First-principles data

## TiScN₂ [No. 59]
r2SCAN results
remark: doubtful: it includes the strain energy of another functional's geometry
ΔHf: -2.1 eV per atom

## VTiO₄ [No. 119], (110)-plane biaxial strain: -2.4%
PBEsol results
lattice parameter a: 3.746 Å
c: 9.138 Å
calculated density: 4.222 g/cm^3
nearest-neighbor distance averaged over all atoms: 1.903 Å
minimum first-shell coordination distance d_min of V: 1.896 Å
maximum first-shell V–neighbour separation r_max: 1.911 Å

## GeS2, sheet, +1.5% uniaxial strain in its plane, at right angles to a shortest lattice vector
vdW-DF-cx results
calculated bandgap: 1.3 eV

## InScYN₃ [No. 156]
vdW-DF2 results
ΔHf: -1.3 eV per atom

## Cd₇Ge [No. 123], with the lattice vectors of Cd₇Sn
r2SCAN results
remark: doubtful
density of states within about 0.2 eV of the Fermi energy: 0.395 states/eV per atom

## B2 NiAl [Pm-3m], on the lattice of NiMn
r2SCAN results
net spin moment: 0.0 μB per atom

## wurtzite CdTe [P63mc]
PBEsol+D3(BJ) results
cell volume per atom: 33 Å3/atom
measured: CdTe (F-43m): volume 34.01 Å³/atom (diffraction)

## TiSnPb₂O₆ [No. 44]
PBEsol results
lowest Γ-point phonon frequency excluding acoustic modes (imaginary reported as negative): -57.39 1/cm
mean high-frequency relative permittivity: 6.626
long-wavelength refractive index n∞ averaged over polarisation directions: 2.574

## HgCaF₃ [No. 161]
PBE+D3(BJ) results
density of states within about 0.2 eV of the Fermi energy: 0.424 states/eV per atom

## In₂PAs [No. 160]
PBEsol results
lowest Γ-point phonon frequency excluding acoustic modes (imaginary reported as negative): 46.27 1/cm

## LaRbAsCl [No. 160]
PBEsol results
conduction-band effective mass: 1.01 mₑ

## Ni₂SrAs₂ [No. 139], (001)-plane biaxial strain: +1%
PBE results
lattice parameter a: 4.196 Å
c: 10.38 Å
calculated density: 6.446 g/cm^3
nearest-neighbor distance averaged over all atoms: 2.570 Å
minimum first-shell coordination distance d_min of Sr: 3.307 Å
maximum first-shell Sr–neighbour separation r_max: 4.196 Å
measured: unstrained Ni2SrAs2 (ThCr2Si2-type tetragonal, I4/mmm): a = 4.137, c = 10.188 Å (single crystal, 124 K, single-crystal x-ray diffraction)

## Co5Pd3 [C2/m]
PET-OMat-S (machine-learned potential) results
ΔHf: 0.1 eV per atom

## Ti3WIrCu5 [Amm2], at 6 GPa
PBEsol results
cell volume per atom: 13 Å3/atom

## InLiRb₂Cl₆ [No. 123], with the lattice vectors of Cs₂LiInCl₆
PBEsol results
modulus of rigidity (Hill average): 9.46 GPa
Hill-averaged Young's modulus: 24.14 GPa
elastic stiffness constant C11: 52.31 GPa
elastic stiffness constant C12: 11.37 GPa
elastic stiffness constant C13: 7.98 GPa

## Cs2RbTaSe8 [I-42m]
HSE06@PBE results
calculated bandgap: 1.7 eV

## NiAsO₃ [No. 161]
PW91 results
remark: not the ground state
density of states within about 0.4 eV of the Fermi energy: 0.307 states/eV per atom
spin polarisation of the electronic states near the Fermi level: -8.34 %
largest on-site spin moment: 1.496 μ_B

## SnHfO₄ [No. 88]
PBEsol results
calculated density: 8.940 g/cm^3
nearest-neighbor distance averaged over all atoms: 2.011 Å
lattice parameter a: 5.059 Å
c: 10.48 Å
minimum nearest-neighbour distance for Sn: 1.991 Å

## Ga₄Te₂SeS [No. 8]
PBEsol results
calculated density: 5.601 g/cm^3
nearest-neighbor distance averaged over all atoms: 2.542 Å
lattice parameter a: 10.96 Å
cell parameter along the b axis: 6.306 Å
c: 7.710 Å
lattice parameter β (conventional cell): 134.1 °

## Mo₂V₂Ge₃Si₅ [No. 38]
AM05 results
density of states within about 0.4 eV of the Fermi energy: 0.351 states/eV per atom

## AlGa₂As₃ [No. 44], (001)-plane biaxial strain: -1%
GLLB-SC results
calculated lowest direct bandgap: 1.778 eV

## ZrTi2N3 [C2/m]
r2SCAN results
lattice parameter a: 13.51 Å
cell parameter along the b axis: 3.090 Å
c: 6.180 Å
calculated density: 6.061 g/cm^3
nearest-neighbor distance averaged over all atoms: 2.132 Å
lattice parameter β (conventional cell): 103.4 °

## Ga₄InP₃As₂ [No. 160]
PBEsol results
cell volume per atom: 22 Å3/atom

## Ti₂ZnCdO₆ [No. 146], (0001)-plane biaxial strain: +1%
PBEsol results
elastic strain energy: 2.340 meV/atom
average in-plane stress (tensile positive): 3.696 GPa

## NiPt [R-3m]
PBEsol results
net spin moment: 0.5 μB per atom
measured: Ni0.5Pt0.5 (alloy, Fm-3m): saturation moment per atom 0.22 μB (average moment per atom)

## AlCuTe₂ [No. 156], (0001)-plane biaxial strain: -3%
PBE results
elastic strain energy: 16.21 meV/atom
average in-plane stress (tensile positive): -3.252 GPa

## AlScN₂ [No. 156]
PBE results
calculated lowest direct bandgap: 3.292 eV

## W₅Ti [No. 65], pressurized to 3 GPa
PBE results
density of states within about 0.2 eV of the Fermi energy: 0.654 states/eV per atom

## NbZrSi₄ [No. 38]
SevenNet-0 (machine-learned potential) results
lowest Γ-point phonon frequency excluding acoustic modes (imaginary reported as negative): 101.4 1/cm

## Hf2WTi2C5 [R3m]
PBEsol results
lattice parameter a: 3.132 Å
c: 38.37 Å
calculated density: 10.65 g/cm^3
nearest-neighbor distance averaged over all atoms: 2.195 Å
minimum first-shell coordination distance d_min of W: 2.178 Å
maximum first-shell W–neighbour separation r_max: 2.187 Å

## CsSbP₂ [No. 227]
LDA results
cell volume per atom: 45 Å3/atom

## ReCr₃Si₄ [No. 146]
MACE-MPA-0 (machine-learned potential) results
bulk modulus K: 214 GPa